First-principles data

| compound | space group | case | experimental value | theory | remark | result |
|---|---|---|---|---|---|---|
| ordered Ga$_{0.5}$Al$_{0.5}$BP$_2$ | Amm2 | constrained to the GaAlB$_2$As$_4$ lattice | - | HISS+SOC | - | calculated min. direct gap 2.053 eV |
| In$_3$N$_2$P | P3m1 | uniaxially strained by +1% along [11$\bar{2}$0] | - | HISS | - | calculated E$_{gap}$ 0.0 eV |
| lead dioxide (PbO$_2$) | C2/m | under 12 GPa pressure | - | DFT (PBEsol) | - | average DOS within approximately ±0.2 eV of the Fermi level 0.195 states/eV per atom |
| Sn2Si3Se6 | C2 | - | - | DFT (PBEsol) | without LO-TO splitting | highest phonon wavenumber at q = 0 (without LO–TO splitting) 295 1/cm |
| selenium monosulfide (SeS) | P1 | under biaxial strain of +3% in the (010) plane, other dimensions fixed | - | HSEsol | - | calculated E$_{gap}$ 2.4 eV |
| LiTa3O8 | Cm | - | - | r2SCAN meta-GGA | - | average high-frequency dielectric constant 4.075; n$_{avg}$ (long-wavelength limit, mean over directions) 2.019 |
| Na$_4$HCl$_2$Br | P2/m | - | - | DFT (PBEsol) | - | calculated min. direct gap 3.803 eV |
| Ta$_2$VB$_4$ (tantalum vanadium boride) | Immm | - | - | HSEsol | - | volume per atom 10 Å³/atom |
| ordered Zr$_{0.5}$Ti$_{0.5}$PdCuAl | P$\bar{4}$m2 | - | - | DFT (PBEsol) | - | average DOS within approximately ±0.2 eV of the Fermi level 0.464 states/eV per atom; G$_{Hill}$ 42.49 GPa; E$_{VRH}$ 116.9 GPa; C$_{11}$ 237.9 GPa; C$_{12}$ 85.92 GPa; C$_{13}$ 146.3 GPa |
| La4Cu2AuGe | Pmm2 | - | - | HSE06 hybrid DFT | - | E$_f$ -0.5 eV/atom |
| La$_2$PtTe (lanthanum platinum telluride) | R$\bar{3}$m | - | - | DFT (PBEsol) | - | volume per atom 30 Å³/atom |
| AlIn$_2$P$_2$Sb | Cm | - | - | HSE06 hybrid DFT | doubtful | hole effective mass m$_h$* harmonically averaged over directions 0.405 m0 |
| zinc-blende boron phosphide | - | uniaxially strained by -3.6% along [001] | unstrained BP (F-43m): volume = 11.68 Å³/atom (diffraction) | r2SCANh | - | volume per atom 11 Å³/atom |
| SnAg$_2$S$_2$Te | Cmc2$_1$ | - | - | r2SCAN meta-GGA | - | hole effective mass m$_h$* harmonically averaged over directions 0.229 m0; highest zone-center phonon frequency of the computed cell 349.9 1/cm |
| CsLiZnSe$_2$ (cesium lithium zinc selenide) | I$\bar{4}$m2 | - | - | DFT (PBEsol) | - | static dielectric constant κ 10 |
| Ba$_2$SrMgS$_4$ (barium strontium magnesium sulfide) | Cmmm | - | - | DFT (PBEsol) | without LO-TO splitting | highest phonon wavenumber at q = 0 (without LO–TO splitting) 277 1/cm |